First-principles data

DFT (PBEsol) predicts that Ga_Sn in CuSn2 (Fm-3m, #225) (1 in 16) has a unit cell dimension a of 6.359 Å, a ⟨dNN⟩ (dopant site, 4-fold coordination) of 2.695 Å and a change in average atomic volume of -1.725 %.

r2SCAN meta-GGA gives Al_Zn in Zr3IrRhAuZn3 (P3, #143) (1 in 9) a unit cell dimension a of 7.278 Å, a unit-cell edge length c of 3.391 Å, a ⟨dNN⟩ (dopant site, 4-fold coordination) of 2.610 Å and a change in average atomic volume of 0.295 %.

r2SCAN+rVV10 predicts that Re_Mo in ZrWMo2S8 (P-6m2, #187) (1 in 6) has a unit cell dimension a of 3.268 Å, a unit-cell edge length c of 24.69 Å, a ⟨dNN⟩ (dopant site, 6-fold coordination) of 2.394 Å and a change in average atomic volume of -0.267 %.

r2SCAN+D3(BJ) predicts that V2Pt3Se5Te5 (Cm, #8) has a unit cell dimension a of 13.31 Å, a cell length b of 3.802 Å, a unit-cell edge length c of 13.76 Å, a crystal density of 8.237 g/cc, an average nearest-neighbor distance of 2.526 Å and a cell angle beta (conventional cell) of 95.28 degrees.

DFT (PBEsol) gives La4PdZn (P4/mcc, #124) a unit cell dimension a of 7.393 Å, a unit-cell edge length c of 6.047 Å, a crystal density of 7.309 g/cc, an average nearest-neighbor distance of 3.076 Å and a minimum distance between any two atoms of 3.024 Å.

r2SCAN meta-GGA predicts that Zr substituting for Nb in KNbO3 (Fd-3m) (1 in 8) has a unit cell dimension a of 10.64 Å, a ⟨dNN⟩ (dopant site, 6-fold coordination) of 2.090 Å and a change in average atomic volume of 1.542 %.

r2SCAN+rVV10 gives FeWO4Cl (P4/nmm, #129) (remark: not the ground state) a unit cell dimension a of 6.671 Å and a unit-cell edge length c of 5.261 Å. In experiments on it, a = 6.677, c = 5.27 Å (diffraction).

r2SCAN meta-GGA predicts that InGaAl3Sb5 (Cm, #8) has a unit cell dimension a of 22.96 Å, a cell length b of 4.417 Å, a unit-cell edge length c of 6.236 Å and a cell angle beta (conventional cell) of 105.7 degrees.

HSE06 hybrid DFT predicts that Bi2O2S (Pnnm, #58) has a unit cell dimension a of 3.914 Å, a cell length b of 11.93 Å, a unit-cell edge length c of 3.834 Å, a crystal density of 8.947 g/cc, an average nearest-neighbor distance of 2.351 Å and a minimum distance between any two atoms of 2.193 Å. Experiment gives it a = 3.874 Å (X-ray diffraction, on the paper's own axes).

HSE06 hybrid DFT gives Mn_Si (site 1 of 2) in alpha-Si3N4 (1 in 24) a unit cell dimension a of 7.768 Å, a unit-cell edge length c of 5.630 Å, a ⟨dNN⟩ (dopant site, 4-fold coordination) of 1.848 Å and a change in average atomic volume of 0.750 %.

r2SCAN meta-GGA gives Rh3In (I4/mmm, #139) a unit cell dimension a of 3.955 Å and a unit-cell edge length c of 7.703 Å.

DFT (PBEsol) predicts that a slab cut parallel to the (001) plane of EuCrO3 (about 8 Å thick) (remark: not the ground state) has a unit cell dimension a of 5.384 Å, a cell length b of 7.587 Å, an average nearest-neighbor distance of 1.970 Å and a thickness d from the bottommost to the topmost atom of 7.239 Å.